Simulation summary

GGA-PBEsol gives neutral hydrogen in an interstitial position in α-cristobalite germania (24-atom supercell, Ge-rich conditions) a formation energy E_f of 1.23 eV.
GGA-PBEsol gives SrCa2Ga9 in #166 a N(E) within ~0.4 eV of E_F of 0.419 states/eV per atom and a highest Gamma-point phonon wavenumber of the calculated cell of 211.8 cm-1.
MACE-MPA-0 (machine-learned potential) predicts that MgSc6Cu5 in Cmmm has a B_0 of 71 GPa.
PBEsol+D3 predicts that Sr4SeSI4 in #12 (remark: doubtful: it includes the strain energy of another functional's geometry) has a formation enthalpy of -2.07 eV atom⁻¹.
GGA-PBEsol gives YRh4Ge2 in #136 a B_0 of 193 GPa.
B3LYP predicts that HgZn3S4 in #160 has a calculated largest gap near E_F of 1.679 eV and a calculated HOMO-LUMO energy gap ΔE_HL of 1.679 eV.
r2SCAN meta-GGA predicts that the (110) surface plane of La3CuO6 in #10 (6.3-Å-thick slab) has an ionization potential of 5.30 eV.
vdW-DF-cx gives MgV2O4 in #141 a N(E) within ~0.4 eV of E_F of 0.651 states/eV per atom and a maximum spin magnetic moment on a single atom of 1.532 μB. When MgV2O4 (I41/amd) is measured, the ordered moment is 0.7 μB (for V, neutron diffraction).
PET-OMAD-S (machine-learned potential) predicts that Hf3ZrSe4H8 in #160 has a B_0 of 130 GPa.
DFT-LDA predicts that Ge substituting for Ga in GaAl2BAs4 in R3m (1 in 4) (remark: doubtful: it includes the strain energy of another functional's geometry) has a substitution energy of 1.23 eV.
r2SCAN+D3(BJ) gives aluminum on the mercury site (site 1 of 2) in Hg3ZnTe4 in #38 (site fraction 1/12) a calculated HOMO-LUMO energy gap ΔE_HL of 0.000 eV.
WC gives the (001) surface plane of PdAsS in #198 (5.9-Å-thick slab) a work function φ of 5.13 eV.
r2SCAN meta-GGA gives CuAu5Ag2In6Sn2 in #42 a mean bond length at the Cu site for 9-fold coordination of 2.858 Å.
GGA-PBEsol predicts that germanium on the aluminum site in CuZn2AlS4 in #121 (site fraction 1/5) has a calculated HOMO-LUMO energy gap ΔE_HL of 0.000 eV.
GGA-PBEsol predicts that V3Cr3Ge2 in #155 has a volume per atom of 12.2 Å3/atom.
r2SCAN meta-GGA gives a neutral indium vacancy in Au2InGa2 in #194 (30 atoms per supercell) a N(E) within ~0.4 eV of E_F of 0.366 states/eV per atom.